Calculated properties

| compound | space group | system | functional | remark | result | experimental value |
|---|---|---|---|---|---|---|
| SrBi3O4Cl3 | I4mm, tetragonal | - | HSE06+D3 | - | theoretical band gap 1.86 eV | - |
| CoNb3S6 | P6322, hexagonal | - | r2SCAN | - | density 5.03 g/cm³; energy above competing phases -13 meV/atom; cohesive energy 5.38 eV/atom; states at Fermi level 0.34 per eV per atom | density 5.14 g/cm³ (X-ray) |
| iron antimonate | P21/c, monoclinic | - | r2SCAN+U | - | density 6.01 g/cm³; energy above competing phases -81 meV/atom | FeSbO4 (rutile, P42/mnm): density 6 g/cm³ (powder) |
| Ac2MnVO6 | R-3 | - | r2SCAN+rVV10 | - | energy of formation -3.20 eV/atom | - |
| KCo2F6 | F-43m, cubic | - | HSE06 | - | theoretical least direct gap 2.24 eV; density 3.60 g/cm³; energy above competing phases 39 meV/atom | - |
| Li3BaCuSe3 | Pmma, orthorhombic | - | r2SCAN+rVV10 | - | net moment 0.00 μB/atom | - |
| SrAuP | P-6m2, hexagonal | - | r2SCAN | - | net moment 0.00 μB/atom | - |
| PdPt3Se4 | Cmmm, orthorhombic | - | r2SCAN+rVV10 | - | density 9.77 g/cm³; energy above competing phases 51 meV/atom; cohesive energy 4.53 eV/atom | - |
| Na4Ti11O24 | P21/m | - | r2SCAN+rVV10 | - | energy of formation -3.15 eV/atom | - |
| LiCuO | I4/mmm, tetragonal | - | r2SCAN | - | theoretical band gap 1.49 eV | - |
| ReMnSi | Pnma, orthorhombic | double counting: fixed, kelvin: 600 | PBEsol+DMFT at 600 K with a fixed double counting | - | magnetic ions' share of the states at the poorer edge of the gap by DMFT, taken as 0 if there is no gap or a wide band sets it 0.0 % | - |
| Cs4ZrSe4 | P-421c | - | PBE | - | energy of formation -1.32 eV/atom | - |
| Sr2MgSb2 | Ibam, orthorhombic | - | PBE | - | energy of formation -0.91 eV/atom | - |
| aluminum chloride | C2/m, monoclinic | - | r2SCAN+D4 | - | density 2.47 g/cm³; energy above competing phases -326 meV/atom | density 2.44 g/cm³ (288 to 298 K) |
| barium oxide | P-6m2, hexagonal | - | r2SCAN | - | energy of formation -2.64 eV/atom | BaO (Fm-3m): formation enthalpy -553.5 kJ/mol |
| LuOs2Si2 | I4/mmm | - | PBE | - | net moment 0.00 μB/atom | - |
| cadmium metaarsenate | P-31m, trigonal | - | HSE06 | - | bulk modulus in HSE06 151 GPa; shear modulus in HSE06 69 GPa; Young's modulus in HSE06 179 GPa | - |
| PrMg5Bi4 | P-3m1 | - | r2SCAN | - | density 6.24 g/cm³; energy above competing phases 26 meV/atom; states at Fermi level 0.25 per eV per atom | - |
| RbNa2CuS2 | I4/mmm | - | HSE06 | - | theoretical band gap 3.07 eV | - |
| CaNi2Pb | P4mm | - | r2SCAN | the magnetic order is undecided | net moment 0.30 μB/atom | - |
| CsVI3 | P63/mmc, hexagonal | - | PBE | - | largest atomic moment 2.52 μB; magnetisation 0.00 T; lead of parallel spins over the best other order -100 meV per magnetic atom | ordered moment 1.64 μB (for V, neutron diffraction) |
| InNbI6 | R-3, rhombohedral | - | r2SCAN+rVV10 | - | volume 36.1 Å³/atom | - |
| calcium ferrite | P21, monoclinic | - | r2SCAN+U | - | density 3.68 g/cm³; energy above competing phases 54 meV/atom | CaFe2O4 (Pnma): density 4.68 g/cm³ |
| La2AlSi2 | Cmcm | - | r2SCAN | - | density 4.92 g/cm³; energy above competing phases 30 meV/atom; cohesive energy 4.90 eV/atom; states at Fermi level 0.40 per eV per atom | - |
| WIr2 | Cmcm, orthorhombic | - | r2SCAN | - | density 21.53 g/cm³; cohesive energy 7.75 eV/atom; states at Fermi level 0.588 per eV per atom | - |
| NiO | Fm-3m | - | r2SCAN+U | - | volume 9.2 Å³/atom | volume 9.11 Å³/atom (diffraction) |
| YFe5Pt4 | Cmmm, orthorhombic | - | r2SCAN | - | energy of formation -0.41 eV/atom | - |
| MgTa2Ni9 | R-3m, rhombohedral | - | r2SCAN | - | energy of formation -0.26 eV/atom | - |
| NaMoO3 | P-1, triclinic | - | r2SCAN+U | - | spin polarisation of a current along its best direction 0.0 %; largest altermagnetic splitting 0.00 eV; mean altermagnetic splitting 0.000 eV | - |
| V2Ru3Ge2 | R3m, rhombohedral | - | PBE | - | density 8.85 g/cm³; energy above competing phases 23 meV/atom; cohesive energy 5.83 eV/atom; states at Fermi level 0.12 per eV per atom | - |
| LuYH3 | Fd-3m | - | PBEsol, fully quasi-harmonic | - | mean linear thermal expansion at 300 K in the full quasi-harmonic approximation by PBEsol 7.3 10⁻⁶/K | - |
| RbKLaNbO5 | P4/nmm, tetragonal | - | r2SCAN | - | density 4.62 g/cm³; energy above competing phases -5 meV/atom; cohesive energy 5.80 eV/atom | - |